Task: estimate the PET-OMat-S (machine-learned potential) result for V2TaCrC4 (space group C2/m).
Answer: volume 10 Å3/atom

Task: estimate the PET-OMAD-S (machine-learned potential) result for TiP (space group Fm-3m).
Answer: Voigt–Reuss–Hill shear modulus 75.39 GPa, E_VRH 192.8 GPa, c11 328.5 GPa, c12 53.49 GPa, c44 49.23 GPa and isotropic Poisson ratio (VRH) 0.279

Task: estimate the MS2 result for KLaTi2O6 (space group Fm-3m) (remark: doubtful: it includes the strain energy of another functional's geometry).
Answer: structural energy difference relative to the Amm2 form 53.97 meV atom⁻¹

Task: estimate the PBEsol+D3 result for InGaAlSb3 (space group P3m1).
Answer: volume 30 Å3/atom

Task: estimate the SevenNet-l3i5 (machine-learned potential) result for VCoSi (space group F-43m) ((001) biaxial strain, ε = -1%).
Answer: volume 13 Å3/atom
In experiments on unstrained VCoSi (Pnma), the volume is 12.23 Å³/atom (293 K, diffraction).

Task: estimate the PBE result for HfTaSi (space group Amm2) ([010] axis strained uniaxially by +3%).
Answer: density of electronic states g(E) within roughly 0.2 eV on either side of the Fermi level 0.734 states/eV per atom, energy relative to the unstrained structure 4.274 meV atom⁻¹ and σ (uniaxial, tension positive) 2.610 GPa

Task: estimate the r2SCAN result for Mn2As (space group P4/nmm) (spins alternating (110) planes).
Answer: density of electronic states g(E) within roughly 0.2 eV on either side of the Fermi level 0.470 states/eV per atom, spin polarization P close to the Fermi level 44.48 % and maximum local spin moment 3.640 μB
Measurements on Mn2As (tetragonal, P4/nmm) find an ordered moment of 3.7 μB (powder, for Mn, Mn(I) site, neutron diffraction).

Task: estimate the r2SCAN result for In3AlP4 (space group Cm) ([001] axis strained uniaxially by -0.8%).
Answer: largest Al–ligand distance in the first coordination shell 2.423 Å and mean strain normal to the load axis 0.215 %